LiNb6Cl19 (Pmma): theory against experiment

Volume: calculated: r2SCAN+rVV10 23.42 Å³/atom | expt.: 23.55 Å³/atom (diffraction)